## NpCoB₄ (P6/mmm)
r2SCAN meta-GGA results
formation energy per atom: -0.3 eV atom⁻¹

## LaCdAl2 (Cmcm)
r2SCAN meta-GGA results
formation energy per atom: -0.5 eV atom⁻¹

## Ba₂(BO₃)Br (P3̄m1)
derived from the RPA on the volume (on PBEsol's orbitals) results
RPA mass density: 4.74 g cm⁻³

## LiCuPdI₆ (R3)
r²SCAN+rVV10 results
volume: 31 Å^3/atom

## ZnBe₂N₂ (R3̄m)
GGA-PBEsol results
volume: 8 Å^3/atom

## LiScSiO4 (Cmcm)
r2SCAN meta-GGA results
bulk modulus K: 142 GPa
experimental value: LiScSiO4 (olivine, Pnma): bulk modulus 118 GPa (single crystal, 300 K, isothermal, K' fixed at 4, high-pressure X-ray diffraction)

## MgMn₃Fe₈O₁₆ (Pm)
r²SCAN+U results
maximum magnetic moment on an individual atom: 3.97 Bohr magnetons
saturation magnetization: 0.57 T
energy gain of the FM state over the most stable alternative spin configuration: -190 meV per magnetic atom

## Sr₂CrNbO₆ (Fm3̄m)
r²SCAN+rVV10 results
volume: 12 Å^3/atom

## Lu₂B₄O₈(C₂O₄) (P1̄)
r2SCAN meta-GGA results
volume: 11 Å^3/atom

## HoAu₃ (C2/m)
GGA-PBE results
ρ: 15.69 g cm⁻³
energy above the convex hull of competing phases: 14 meV atom⁻¹
total density of states (TDOS) at E_F: 0.35 per eV per atom

## VCoB₂ (Amm2)
r2SCAN meta-GGA results
formation energy per atom: -0.5 eV atom⁻¹

## CuGa₃P₂Se₂ (P4̄m2)
HSE06 hybrid DFT results
calculated minimum direct band gap: 1.57 eV

## corundum-type In2O3 (R-3c)
r2SCAN meta-GGA results
volume: 13 Å^3/atom
experimental value: volume 12.61 Å³/atom (diffraction)

## sellaite (MgF₂)
r2SCAN meta-GGA results
shear modulus G: 55 GPa
Young modulus: 141 GPa
experimental value: shear modulus 54.7 GPa (298 K, ultrasonic pulse superposition), Young's modulus 117 GPa (tetragonal, ceramic)

## AlH₂(BH₄) (Pban)
r²SCAN+D4 results
ρ: 1.27 g cm⁻³
energy above the convex hull of competing phases: 169 meV atom⁻¹

## CaCdZnN₂ (P3m1)
r2SCAN meta-GGA results
volume: 14 Å^3/atom

## SrPdO₂ (Cmcm)
r2SCAN meta-GGA results
volume: 15 Å^3/atom

## zinc-blende FeN
GGA-PBEsol results
formation energy per atom: -0.3 eV atom⁻¹

## Rb2MgHgBr6 (P4/m)
r2SCAN meta-GGA results
formation energy per atom: -1.5 eV atom⁻¹

## K₃LuI₆ (C2)
r²SCAN+rVV10 results
total magnetic moment per atom: 0.0 μB/atom

## YbMo₆S₈ (P1̄)
r2SCAN meta-GGA results
maximum magnetic moment on an individual atom: 0.44 Bohr magnetons
saturation magnetization: 0.00 T
absolute spin polarisation at the Fermi level: 0.0 %
energy gain of the FM state over the most stable alternative spin configuration: -4 meV per magnetic atom
experimental value: YbMo6S8 (Chevrel phase, R-3): ordered moment 1.7 μB (for Yb, on Yb3+ ions only, about half of the Yb, Mössbauer spectroscopy)

## Na₃Li₃Al₂F₁₂ (Ia3̄d)
HSE06 hybrid DFT results
calculated bandgap energy: 9.8 eV

## MnO(OH) (Pmn2₁)
r²SCAN+rVV10 results
maximum magnetic moment on an individual atom: 3.21 Bohr magnetons
saturation magnetization: 0.00 T
energy gain of the FM state over the most stable alternative spin configuration: -68 meV per magnetic atom

## K4CrAgSb2 (Pmma)
r2SCAN meta-GGA results
maximum magnetic moment on an individual atom: 3.99 Bohr magnetons
saturation magnetization: 0.00 T
energy gain of the FM state over the most stable alternative spin configuration: -76 meV per magnetic atom